Calculations on a sheet of BiSbSeTe2 (R3m) (1 layer) with PBE+D3(BJ) (remark: doubtful) yield an electron affinity χ of 4.15 eV.

With optB88-vdW, we obtain for a two-dimensional (2D) nanosheet of orthorhombic hafnium nitride bromide (Pmmn) (3-layer stack) an electron affinity χ of 4.16 eV.

Calculations on a two-dimensional (2D) nanosheet of tungstenite (tungsten(IV) sulfide) (P6_3/mmc) (5-layer stack) with PW91 yield an electron affinity χ of 4.09 eV. In the lab, WS2 (R3m) shows an electron affinity of 3.62 eV (film, 1 layer, inverse photoemission with UPS).

With PBE+D3, we obtain for a two-dimensional (2D) nanosheet of hexagonal ordered InSe0.5S0.5 (P6_3mc) (2-layer stack) (remark: doubtful) an electron affinity χ of 4.51 eV.

With r2SCAN, we obtain for the (0001) surface of alpha-quartz GeO2 (P3221) (11.4 Å film) an electron affinity χ of 4.71 eV.

Calculations on the (10-10) face of hexagonal zinc monoselenide (7.0 Å thick layer) with PBE yield an electron affinity χ of 3.89 eV. In experiments on ZnSe (F-43m), the electron affinity is 4.09 eV (approximate value).

Calculations on the (110) surface of chalcopyrite BeSiN2 (I-42d) (7.2 Å film) with PBE yield an electron affinity χ of 3.74 eV.

Calculations on the (11-20) face of rhombohedral AlGaNP (R3m) (7.1 Å thick layer) with HSEsol yield an electron affinity χ of 4.18 eV.

With r2SCAN, we obtain for the (100) face of orthorhombic ordered Ga0.2Al0.8P (Imm2) (7.8 Å thick layer) an electron affinity χ of 4.19 eV.

With RPBE, we obtain for the (11-20) face of wurtzite Si0.5Ge0.5 (P6_3mc) (H-terminated 3.9 Å slab) an electron affinity χ of 2.36 eV.

With PBEsol, we obtain for a (101) film of Sc2BiO4Br (about 7 Å thick (on the ordered crystal's own axes), with S for the outermost O) an electron affinity χ of 3.62 eV.

With HSE06@PBE, we obtain for the (010) face of monoclinic Cd4BeSe2Te3 (Cm) (6.5 Å thick layer) an electron affinity χ of 3.63 eV.

Calculations on the (11-20) surface of In2GaSb3 (P3m1) (6.8 Å film) with LDA yield an electron affinity χ of 4.57 eV.

Calculations on the (11-20) surface of Ga3PAsSb (P3m1) (6.2 Å film) with MS2 yield an electron affinity χ of 4.75 eV.

With LDA, we obtain for a sheet of WSSe (P-3m1) (4 layers) an electron affinity χ of 3.88 eV.

Calculations on the (110) face of indium monoantimonide (14.1 Å thick layer) with PBE yield an electron affinity χ of 4.12 eV. When it is measured, the electron affinity is 4.59 eV (single crystal, (110) face, photoelectric threshold minus gap).